First-principles data

Compound, Space group, measured, Method, Volume [Å³/atom]
AgSbTe, Pnma, -, DFT-r2SCAN, 33.4
NiTbGe2, Immm, NiTbGe2 (Cmcm): volume = 17.06 Å³/atom (diffraction), DFT-r2SCAN, 17.5
CrCeF6, P312, -, r2SCAN+U, 15.1
HgEr2S4, Fd-3m, -, r2SCAN+rVV10, 24.6
TaMnAl, Imma, -, DFT-r2SCAN, 15.0
rocksalt neodymium bismuthide, -, volume = 33.14 Å³/atom (diffraction), DFT-r2SCAN, 34.4
Rb2AgIn7, P4mm, -, DFT-r2SCAN, 30.1
SrRh2As2, I4/mmm, -, DFT-r2SCAN, 19.9